Computed values

RbYTi2O6 in P4/mmm
functional: r²SCAN
E_form: -3.31 eV/atom

Hf3MnBe5 in P-62m
functional: r²SCAN
E_form: -0.10 eV/atom

As2Te3 in Pnn2
functional: r2SCAN+rVV10
E_form: 0.02 eV/atom
experiment: As2Te3 (C2/m): formation enthalpy = -9 kcal/mol (298 K)

tetragonal Co7 Si4 Ti4 in P-4m2
functional: r²SCAN
E_form: -0.67 eV/atom

tetragonal B4 Cd1 Mo4 Sn1 in I-42m
functional: r²SCAN
E_form: -0.35 eV/atom

orthorhombic Co2 Mn2 Ni1 Sb2 in Pmn21
functional: r²SCAN
E_form: -0.23 eV/atom

rhombohedral C4 Ta1 Ti3 in R-3m
functional: r²SCAN
E_form: -0.94 eV/atom

tetragonal Mn1 Nb1 Sb1 in P4/nmm
functional: r²SCAN
E_form: -0.25 eV/atom

orthorhombic Ge2 N2 O1 in Imm2
functional: r2SCAN+rVV10
E_form: -0.68 eV/atom

ZnSe in Pnnm
functional: r2SCAN+rVV10
E_form: -0.81 eV/atom
experiment: ZnSe (F-43m): formation enthalpy = -163.2 kJ/mol (298 K)

orthorhombic Al2 Te4 Zn1 in Ama2
functional: HSE
E_form: -0.59 eV/atom

monoclinic Ge1 K2 Mg1 in P21/m, nonmagnetic calculation
functional: r²SCAN
E_form: -0.15 eV/atom

trigonal P34 Si3 Sr18 Zn35 in P3m1
functional: LAK
E_form: -0.79 eV/atom

tetragonal C1 N2 Zn1 in P42/mmc, nonmagnetic calculation
functional: r²SCAN
E_form: -0.10 eV/atom

CrB-type HfAl
functional: r²SCAN
E_form: -0.46 eV/atom
experiment: formation enthalpy = -79.79 kJ/mol, or -0.4135 eV/atom (direct synthesis calorimetry)

monoclinic Cd6 Mg14 Se35 Sn1 Zn14 in Cm
functional: HSEsol
E_form: -1.02 eV/atom

triclinic Al4 Cu1 Na3 O8 in P1
functional: r²SCAN
E_form: -2.62 eV/atom

rhombohedral O24 Pb8 Tc1 Zr7 in R3
functional: HSEsol
E_form: -2.45 eV/atom

cubic Cu4 In3 Sn1 Zr4 in P-43m
functional: r²SCAN
E_form: -0.35 eV/atom

trigonal ordered Hg0.25Zn0.75Te in P3m1
functional: r2SCAN+rVV10
E_form: -0.42 eV/atom

Ca5Mg4V6O24 in I4122
functional: r2SCAN+U+rVV10
E_form: -2.94 eV/atom

CaHf4N6 in Cmcm
functional: GGA-PBEsol
E_form: -1.73 eV/atom

cubic Co2 Ga1 Nb1 in Fm-3m
functional: r²SCAN
E_form: -0.34 eV/atom

tetragonal Al5 As2 Cs2 Ru12 Zr9 in P-4m2
functional: r²SCAN
E_form: -0.72 eV/atom

NiV2O6 in P2/m
functional: r2SCAN+U
E_form: -2.09 eV/atom

trigonal As1 N3 Zr3 in P-31m
functional: r²SCAN
E_form: -1.55 eV/atom

hexagonal Cu2 S1 in P6322
functional: r²SCAN
E_form: -0.23 eV/atom
experiment: Cu2 S1 (P21/c): formation enthalpy = -19 kcal/mol (crystalline, from alpha sulfur)

orthorhombic O4 Pb1 Sn1 in Pbcn
functional: r²SCAN
E_form: -1.37 eV/atom

monoclinic Ca1 Hf1 Na2 Te4 in P2/m
functional: r²SCAN
E_form: -1.28 eV/atom

2H-TaTe2 in P63/mmc
functional: r2SCAN+rVV10
E_form: -0.40 eV/atom

tetragonal Cs1 Fe1 Ir1 Sc4 Te2 in P4/mmm
functional: GGA-PBEsol
E_form: -0.86 eV/atom

tetragonal Al1 Mg1 Pd2 in I4/mmm
functional: r²SCAN
E_form: -0.83 eV/atom